{"compound": "LiNa2AsBr6", "space_group": "R3, #146", "method": "hybrid DFT (HSE06)", "calculated least direct gap [eV]": 4.08, "calculated band gap with spin-orbit coupling [eV]": 3.90, "calculated least direct gap with spin-orbit coupling [eV]": 3.98}
{"compound": "CrIn3Mg2S8", "space_group": "R-3m, #166", "method": "DFT (r2SCAN)", "calculated least direct gap [eV]": 1.96}
{"compound": "Na3LiCe2O6", "space_group": "C2/m", "method": "DFT (r2SCAN)", "calculated least direct gap [eV]": 2.60}
{"compound": "C12H14N4O3", "space_group": "P-1, #2", "method": "hybrid DFT (HSE06)", "calculated least direct gap [eV]": 4.88, "calculated band gap with spin-orbit coupling [eV]": 4.85}
{"compound": "CdN2H6Cl2", "space_group": "C2/m, #12", "method": "r2SCAN+rVV10", "calculated least direct gap [eV]": 4.16}
{"compound": "half-Heusler SnPdTi", "space_group": "F-43m, #216", "method": "hybrid DFT (HSE06)", "calculated least direct gap [eV]": 1.65, "calculated band gap with spin-orbit coupling [eV]": 0.71, "calculated least direct gap with spin-orbit coupling [eV]": 1.63}
{"compound": "Ni2TiMgSb2", "space_group": "I-42d, #122", "method": "hybrid DFT (HSE06)", "calculated least direct gap [eV]": 0.54, "calculated band gap with spin-orbit coupling [eV]": 0.54, "calculated least direct gap with spin-orbit coupling [eV]": 0.54, "experiment": "Ni2TiMgSb2 (alloy, F-43m): band gap 0.22 eV (thermal activation of electrical conductivity)"}
{"compound": "C6H8CdN6O6", "space_group": "P21/c, #14", "method": "hybrid DFT (HSE06)", "calculated least direct gap [eV]": 5.77, "calculated band gap with spin-orbit coupling [eV]": 5.77}
{"compound": "CsF2", "space_group": "I4/mmm, #139", "method": "hybrid DFT (HSE06)", "calculated least direct gap [eV]": 4.41}
{"compound": "BiLi4Cs2Sb", "space_group": "Pmm2, #25", "method": "hybrid DFT (HSE06)", "calculated least direct gap [eV]": 1.16, "calculated band gap with spin-orbit coupling [eV]": 0.95, "calculated least direct gap with spin-orbit coupling [eV]": 0.95}
{"compound": "Co3Rb2S4", "space_group": "Ibam, #72", "method": "hybrid DFT (HSE06)", "calculated least direct gap [eV]": 2.82}
{"compound": "CaS", "space_group": "P63/mmc, #194", "method": "hybrid DFT (HSE06)", "calculated least direct gap [eV]": 3.98, "calculated band gap with spin-orbit coupling [eV]": 3.64, "experiment": "CaS (Fm-3m): smallest direct gap 5.34 eV, band gap 4.5 eV"}
{"compound": "KBrF4", "space_group": "I4/mcm", "method": "GW (G₀W₀@r2SCAN)", "calculated least direct gap [eV]": 7.72, "quasiparticle weight at valence top": 0.81, "quasiparticle weight at conduction bottom": 0.83, "calculated band gap with spin-orbit coupling [eV]": 7.66, "calculated least direct gap with spin-orbit coupling [eV]": 7.69}
{"compound": "Ag5BF8", "space_group": "I-4, #82", "method": "hybrid DFT (HSE06)", "calculated least direct gap [eV]": 2.59, "calculated band gap with spin-orbit coupling [eV]": 2.44}
{"compound": "KCdGeAs2", "space_group": "P-1", "method": "hybrid DFT (HSE06)", "calculated least direct gap [eV]": 1.44, "calculated band gap with spin-orbit coupling [eV]": 1.32}
{"compound": "BiMnVO5", "space_group": "P-1", "method": "hybrid DFT (HSE06)", "calculated least direct gap [eV]": 3.14, "calculated band gap with spin-orbit coupling [eV]": 3.04, "experiment": "band gap 1.8 eV (powder, diffuse reflectance)"}
{"compound": "V2CsAsO8", "space_group": "P-3, #147", "method": "hybrid DFT (HSE06)", "calculated least direct gap [eV]": 4.31, "calculated band gap with spin-orbit coupling [eV]": 4.22}
{"compound": "OsBaRb2O6", "space_group": "R-3, #148", "method": "hybrid DFT (HSE06)", "calculated least direct gap [eV]": 2.23, "calculated band gap with spin-orbit coupling [eV]": 2.18, "calculated least direct gap with spin-orbit coupling [eV]": 2.19}
{"compound": "Pb2SnCl6", "space_group": "P42/mnm", "method": "hybrid DFT (HSE06)", "calculated least direct gap [eV]": 3.27, "calculated band gap with spin-orbit coupling [eV]": 2.70, "calculated least direct gap with spin-orbit coupling [eV]": 2.70}
{"compound": "CsCeO(AsO4)", "space_group": "C2/c", "method": "hybrid DFT (HSE06)", "calculated least direct gap [eV]": 3.82, "calculated band gap with spin-orbit coupling [eV]": 3.71, "calculated least direct gap with spin-orbit coupling [eV]": 3.71}
{"compound": "AlYS3", "space_group": "Ama2, #40", "method": "hybrid DFT (HSE06)", "calculated least direct gap [eV]": 3.28, "calculated band gap with spin-orbit coupling [eV]": 3.27}
{"compound": "BiBaSe3", "space_group": "C2/m, #12", "method": "r2SCAN+rVV10", "calculated least direct gap [eV]": 1.25, "calculated band gap with spin-orbit coupling [eV]": 0.86, "experiment": "BiBaSe3 (orthorhombic BiBaSe3 type, P212121): band gap 0.9 eV (powder, 300 K, diffuse reflectance)"}
{"compound": "C11H8N2", "space_group": "P-1, #2", "method": "hybrid DFT (HSE06)", "calculated least direct gap [eV]": 3.27, "calculated band gap with spin-orbit coupling [eV]": 3.19}
{"compound": "Ba2UCmO6", "space_group": "Fm-3m, #225", "method": "hybrid DFT (HSE06)", "calculated least direct gap [eV]": 3.89}